First-principles data

Compound & Space group & System & experiment & Method & Remark & Result \\
\hline
WCrSi4C6 & No. 156 & +2.4% biaxial strain in the (0001) plane, other dimensions held & - & DFT (PBEsol) & doubtful & energy relative to the unstrained cell 20.15 meV/atom \\
LaScO2Se & No. 63 & +3.6% uniaxial strain along [100] & - & MACE-MPA-0 (machine-learned potential) & - & volume 19 Å³ per atom \\
MnFePt6Ni & Fmm2 & - & - & HSE06 hybrid DFT & - & magnetic moment 1.2 μB per atom \\
La2Hf2SiO9 & No. 12 & on the lattice of La2Ti2SiO9 & - & DFT (PBEsol) & - & electron effective mass 1.13 electron masses \\
Ta-Co-Ir compound Ta2Co3Ir & No. 166 & - & - & r2SCAN meta-GGA & - & magnetic moment 0.8 μB per atom \\
CrFeSe2F2 & No. 6 & - & - & rev-vdW-DF2 & - & magnetic moment 1.0 μB per atom \\
Be2Zn5Se2Te5 & No. 160 & - & - & r2SCAN meta-GGA & - & density 5.354 g/cm³; mean distance to the nearest neighbour 2.493 Å; lattice constant a 4.151 Å; lattice constant c 71.12 Å; mean distance from the Be site to its 4 nearest neighbours 2.454 Å \\
tin scandium selenide (SnSc2Se4) & No. 166 & - & - & TPSSh & - & calculated smallest direct gap 1.568 eV \\
Li-Pt compound LiPt2 & No. 227 & - & volume = 18.29 Å³/atom (diffraction) & OFR2 & - & volume 17 Å³ per atom \\
monoclinic CaSi2O5 & - & - & - & vdW-DF-cx & - & calculated smallest direct gap 5.311 eV \\
Y3GaSe4S2 & No. 1 & - & - & PET-OMat-S (machine-learned potential) & - & volume 25 Å³ per atom \\
ScO2 & Fm-3m & - & - & r2SCAN meta-GGA & - & density of states within about 0.2 eV of the Fermi level 1.060 states/eV per atom; mean Fermi velocity 2.706 10⁵ m/s; energy relative to the C2/m structure 400.0 meV/atom \\